First-principles data

formula & symmetry & functional & remark & result & experiment \\
\hline
In$_{2}$ScZn & Cmcm, No. 63 & DFT-r2SCAN & - & wavelength of the reflectance dip 420 nm; reflectance at the dip 53 % & - \\
CsBi4F13 & I-4 & r2SCAN shifted to the HSE06 gap & - & E$_{onset}$ (direct absorption, α = 1/μm) 6.71 eV; calculated offset of the absorption onset above the band gap 0.24 eV; E$_{onset}$ (direct absorption, α = 10/μm) 6.95 eV; α$_{dir}$(589 nm) 0.00 per μm; maximum theoretical PV efficiency for a 0.5-micrometer-thick absorber (direct absorption only) 0.0 % & - \\
Co$_{4}$Fe & I4/mmm, No. 139 & DFT-r2SCAN & - & Re ε$_{r}$ at 633 nm wavelength -0.86; ε$_{2}$ at 633 nm 13 & - \\
CeGdSe$_{3}$ & Pnma, No. 62 & r2SCAN+rVV10 & - & E$_{form}$ -2.20 eV atom⁻¹ & - \\
Ca2SiO4 & P21/m & DFT-r2SCAN & - & volume per atom 13.1 Å^3/atom & Ca2SiO4 (P21/c): volume = 12.38 Å³/atom (diffraction) \\
F$_{5}$SiTl & Imm2, No. 44 & DFT-r2SCAN & - & effective mass of electrons 0.76 m0 & - \\
Ba$_{6}$Br$_{3}$P$_{2}$Rh & C2/m, No. 12 & r2SCAN+rVV10 & - & calculated E$_{g}$ (direct) 1.78 eV & - \\
Br$_{2}$FInV & P4/mmm, No. 123 & r2SCAN+U & - & nearest-neighbour V–F distance 2.03 Å; nearest-neighbour V–Br distance 2.71 Å; nearest-neighbour In–Br distance 3.38 Å & - \\
Fe3Ni3Rh2 & Pmmm & DFT-r2SCAN & - & interband imaginary permittivity ε″ at 0.5 eV 43; interband imaginary permittivity ε″ at 0.75 eV 33; interband imaginary permittivity ε″ at 1 eV 35; interband imaginary permittivity ε″ at 1.25 eV 32; interband imaginary permittivity ε″ at 1.5 eV 34; interband imaginary permittivity ε″ at 2 eV 32 & - \\
Zr2Pd3 & Cmcm & DFT-r2SCAN & - & small-sphere absorption in water over the 400–700 nm range 13 μm²/μm³; small-sphere absorption in water over the 700–1350 nm range 8.0 μm²/μm³ & - \\
Co$_{6}$Ga$_{2}$Y$_{3}$ & Im$\bar{3}$m, No. 229 & DFT-r2SCAN & - & number of electrons per f.u. not assigned to any atom 0.26 & - \\
AlMnP & Pnma, No. 62 & DFT-r2SCAN & - & Fermi-level DOS projected onto Mn 3d orbitals (per eV per Mn atom) 0.43; Fermi-level DOS projected onto Al 3p orbitals (per eV per Al atom) 0.063; Fermi-level DOS projected onto P 3p orbitals (per eV per P atom) 0.10 & - \\
Ag$_{3}$Au$_{4}$In$_{2}$ & C2/m, No. 12 & DFT-r2SCAN & - & interband imaginary permittivity ε″ at 3 eV 5.8; interband imaginary permittivity ε″ at 5 eV 3.9 & - \\
Zr2Ti3Si4 & P21/c & DFT-r2SCAN & - & avg. Bader vol. (Zr) 14.8 Å3; avg. Bader vol. (Ti) 10.7 Å3; avg. Bader vol. (Si) 21.1 Å3 & - \\
ErKO$_{2}$ & R$\bar{3}$m, No. 166 & r2SCAN shifted to the HSE06 gap & 4f levels left out & E$_{onset}$ (direct absorption, α = 1/μm) 5.72 eV; calculated offset of the absorption onset above the band gap 0.08 eV; E$_{onset}$ (direct absorption, α = 10/μm) 5.88 eV; α$_{dir}$(589 nm) 0.00 per μm; maximum theoretical PV efficiency for a 0.5-micrometer-thick absorber (direct absorption only) 0.0 % & - \\
Cs2LiTlBi2 & Ibam & r2SCAN+rVV10 & - & average Cs Bader charge 0.67 e; average Li Bader charge 0.87 e; average Tl Bader charge 0.01 e; average Bi Bader charge -1.11 e & - \\